formula  space group  case  theory  remark  result  experiment
RhPd2Sn  P4/mmm  on the lattice of RhNi2Sn  r2SCAN meta-GGA  without LO-TO splitting  top zone-centre optical mode 294 cm⁻¹  -
AlIn<sub>3</sub>Sb<sub>4</sub>  P-43m, cubic  -  DFT (PBEsol)  -  maximum zone-centre vibrational frequency of the computational cell 289.6 cm⁻¹; alloy formation enthalpy from the F-43m parent compounds InSb and AlSb 6.052 meV atom⁻¹  -
Ag<sub>2</sub>AlBSe<sub>4</sub>  I-4, tetragonal  -  DFT (PBEsol)  doubtful: the cell and its end members may not have kept one structure  alloy formation enthalpy from the I-42d parent compounds AgAlSe<sub>2</sub> and AgBSe<sub>2</sub> 6.369 meV atom⁻¹  -
AgCuHgSiS<sub>4</sub>  I-4, tetragonal  -  PET-MAD-S 1.6 (machine-learned potential)  -  Hill shear modulus 21.23 GPa; Hill-averaged Young's modulus 57.57 GPa; C<sub>11</sub> 87.02 GPa; C<sub>12</sub> 60.68 GPa; C<sub>13</sub> 57.00 GPa; C<sub>33</sub> 78.47 GPa  -
Al2TaAsO8  Cmmm  -  r2SCAN meta-GGA  -  formation energy per atom -2.61 eV per atom  -
RbMg<sub>4</sub>Sb<sub>3</sub>  P4/mmm, tetragonal  at 8 GPa  WC  doubtful: the gap is so narrow that the bands may be crossed or inverted  theoretical lowest direct bandgap 0.407 eV  -
La2SnSe  P4/mmm  -  DFT (PBEsol)  -  formation energy per atom -1.38 eV per atom  -
Ba2Sr2P2O  I4/mmm  -  mBEEF  -  effective mass of electrons 0.33 mₑ  -
Ga<sub>4</sub>AlN<sub>2</sub>As<sub>3</sub>  R3m, rhombohedral  -0.5% biaxial strain in the (0001) plane  r2SCAN meta-GGA  -  relative change in the (0001) interplanar spacing 0.236 %  -
TiTaNb<sub>2</sub>  Fm-3m, cubic  -  DFT-LDA  without LO-TO splitting  top zone-centre optical mode 215 cm⁻¹  -
MgTe  Cmc21  -  SCAN+rVV10  -  cell volume per atom 33.4 Å^3/atom  MgTe (P63mc): volume = 33.00 Å³/atom (diffraction)
Ti2PtRe  P4/mmm  -  optB86b-vdW  -  theoretical band gap 0.00 eV  -
Ag<sub>8</sub>Al  I4/mmm, tetragonal  -1.5% biaxial strain in the (110) plane  HSE06 hybrid DFT  -  D(E) averaged from about 0.2 eV below to about 0.2 eV above E<sub>F</sub> 0.235 states/eV per atom; strain energy per atom 2.468 meV atom⁻¹; mean in-plane normal stress in the tension-positive convention -1.501 GPa  -
SrLa  P-3m1, trigonal  on the lattice of CaLa  LDA (VWN)  doubtful  mean magnitude of the group velocity on the Fermi surface 2.008 10⁵ m/s  -
Ca2ReNi2  C2/m  on the lattice of Ca2MnNi2  r2SCAN meta-GGA  -  D(E) averaged from about 0.4 eV below to about 0.4 eV above E<sub>F</sub> 0.866 states/eV per atom; maximum zone-centre vibrational frequency of the computational cell 238.4 cm⁻¹  -
Cr3Si-type Nb<sub>3</sub>Si  -  +1% biaxial strain in the (001) plane  PET-OMAD-S (machine-learned potential)  -  strain energy per atom 3.013 meV atom⁻¹; mean in-plane normal stress in the tension-positive convention 2.972 GPa  -
MoSi<sub>2</sub>C<sub>3</sub>  P3m1, trigonal  -  DFT-LDA  -  D(E) averaged from about 0.2 eV below to about 0.2 eV above E<sub>F</sub> 0.239 states/eV per atom  -
InAl3Sb4  Pmm2  -  HISS  -  theoretical lowest direct bandgap 1.909 eV  -
Cd<sub>5</sub>Hg<sub>3</sub>S<sub>8</sub>  P3m1, trigonal  -  r2SCAN+D3(BJ)-ATM+SOC  -  theoretical band gap 0.64 eV  -
TaNbGe  Fmmm, orthorhombic  +2% uniaxial strain along [001]  HSE06 hybrid DFT  -  lowest zone-center optical phonon frequency (negative if imaginary) 44.54 cm⁻¹  -
La<sub>2</sub>SSe<sub>2</sub>  Immm, orthorhombic  -  HSE06 hybrid DFT  -  theoretical lowest direct bandgap 2.387 eV  -
TiMo2TaSi4  Pmm2  -  r2SCAN meta-GGA  -  cell volume per atom 15.1 Å^3/atom  -
BeCd<sub>3</sub>S<sub>2</sub>Se<sub>2</sub>  R3m, rhombohedral  -0.5% biaxial strain in the (10-10) plane  RS-DDH  -  theoretical lowest direct bandgap 2.017 eV  -
NiCuAl<sub>2</sub>  Cm, monoclinic  -  r2SCAN meta-GGA  -  D(E) averaged from about 0.2 eV below to about 0.2 eV above E<sub>F</sub> 0.223 states/eV per atom; mean magnitude of the group velocity on the Fermi surface 8.611 10⁵ m/s; Drude plasma energy ħω_p averaged over directions 6.224 eV; direction-averaged resistivity scaling figure of merit (ρ<sub>0λ</sub>) 12.11 10⁻¹⁶ Ω m²  -